DFT results

At the r²SCAN level, GaAl2N3 (P3m1) shows a calculated band gap of 3.7 eV. Measurements on GaAl2N3 (alloy, P63mc) find a band gap of 4.87 eV (film, optical transmittance and reflectance).
According to GGA-PBEsol, VWC2 (R-3m) has a volume of 10 Å³ per atom.
At the WC level, Ca2PbHfO6 (I4/m) shows a mean electron effective mass of 0.42 electron masses.
At the GGA-PBEsol level, Cu2MnSn (Ama2) (+1% uniaxial deformation along [100]) (remark: not the ground state) shows a net magnetic moment of 0.7 μB per atom. Experiment gives unstrained Cu2MnSn (Fm-3m) a saturation moment per atom of 1.02 μB (printed as average moment per Mn atom).
At the PBE+D3 level, Cd2SnMgO4 (P4mm) (pressure: 5 GPa) shows a calculated band gap of 0.3 eV.
At the GGA-PBE level, TiO2-II (Pbcn) (-1.5% biaxial strain in the (010) plane) shows a hole mass (harmonic mean over directions) of 1.187 m_e, an energy relative to the unstrained cell of 5.464 meV/atom and a mean in-plane stress, positive in tension of -5.316 GPa. Measurements on unstrained TiO2 (anatase, I41/amd) find a hole mass of 0.8 m_e (298 K).
At the r²SCAN level, LuNbO4 (P-4m2) (at 16 GPa) shows a lattice constant a of 3.487 Å, a lattice constant c of 5.153 Å, a density of 8.797 g/cm³, a mean distance to the nearest neighbour of 2.059 Å, a shortest distance from Nb to its first shell of neighbours of 2.000 Å and a longest distance from Nb to its first shell of neighbours of 2.000 Å.
At the DFT-LDA level, MgNiZn (Imma) shows a density of states within about 0.2 eV of the Fermi level of 0.425 states/eV per atom.
At the GGA-PBEsol level, B11 TiCu ((110) in-plane biaxial strain of -0.75%) shows a calculated band gap of 0.0 eV.
According to r²SCAN+SOC, ordered Hg0.5Zn0.5S (P6_3mc) has a volume of 22 Å³ per atom.
At the GGA-PBEsol level, GdCl3 (P6_3/m) shows a largest spin moment on one atom of 6.791 μB.
At the r²SCAN level, Co2IrPd2Si5 (P4mm) (at 3 GPa) shows a volume of 12 Å³ per atom.
At the GGA-PBE level, MgZnO2 (Pm) (+2% biaxial strain in the (010) plane) shows a mean electron effective mass of 0.25 electron masses.
At the GGA-PBE level, Pd (Fm-3m) shows a density of states within about 0.2 eV of the Fermi level of 2.232 states/eV per atom, a mean Fermi velocity of 2.745 10⁵ m/s, a shear modulus (Hill average) of 42.09 GPa, a Young's modulus (Hill average) of 116.5 GPa, an elastic constant C11 of 199.3 GPa and an elastic constant C12 of 152.9 GPa. Experimentally, it has a shear modulus of 43 GPa (polycrystal, 298 K, coarse-grained, ultrasonic), a Young's modulus of 121 GPa (fcc, 293 K, dynamic), a C11 of 227.1 GPa (fcc, 298 K) and a C12 of 176 GPa (cubic, single crystal).
At the GGA-PBEsol level, Bi (Im-3m) shows a volume of 30 Å³ per atom. Experimentally, Bi (R-3m) has a volume of 35.07 Å³/atom (78 K, diffraction).
At the GW (G0W0@PBE) level, cubic perovskite KZnF3 (Pm-3m) (-0.8% uniaxial deformation along [001]) (remark: doubtful: the step to a band edge, which was taken from another method's bands, may not hold here) shows a calculated band gap of 7.0 eV.
At the GGA-PBE level, CaTi2O5 (Pmmn) (pressure: 10 GPa) shows a volume of 11 Å³ per atom.
At the GGA-PBEsol level, ordered Ba0.5Ca0.5ZrO3 (Pmm2) shows a mean electron effective mass of 0.71 electron masses.
At the RPBE level, pyrophanite (TiMnO3) (remark: not the ground state) shows a largest spin moment on one atom of 3.983 μB. As measured, it has an ordered moment of 4.55 μB (trigonal, for Mn, 4.2 K).
According to GGA-PBE, InAl2As3 (P3m1) (keeping the InAl2Sb3 lattice) has an elastic constant C44 of 23.10 GPa, a Poisson's ratio (Hill average) of -0.001, a longitudinal speed of sound in a polycrystal of 3.779 km/s, a transverse speed of sound in a polycrystal of 2.673 km/s and an elastic Debye temperature of 270.8 K.
At the SevenNet-l3i5+D3(BJ) (machine-learned potential) level, Al2CO (F-43m) shows a formation energy of -1.1 eV per atom.
According to GFN1-xTB (tight binding), SiC (P6_3/mmc) has an energy relative to the R3m structure of 855.9 meV/atom.
At the Stillinger-Weber (force field) level, ordered ZnS0.5Se0.5 (P-4m2) shows an elastic constant C44 of 46.00 GPa, a Poisson's ratio (Hill average) of 0.316, a longitudinal speed of sound in a polycrystal of 5.295 km/s, a transverse speed of sound in a polycrystal of 2.746 km/s and an elastic Debye temperature of 329.2 K.
At the GGA-PBEsol level, Fe2CoMn (P4/mmm) shows a density of states within about 0.2 eV of the Fermi level of 1.084 states/eV per atom, a mean Fermi velocity of 2.129 10⁵ m/s, a spin polarisation near the Fermi level of 10.84 % and a largest spin moment on one atom of 2.309 μB.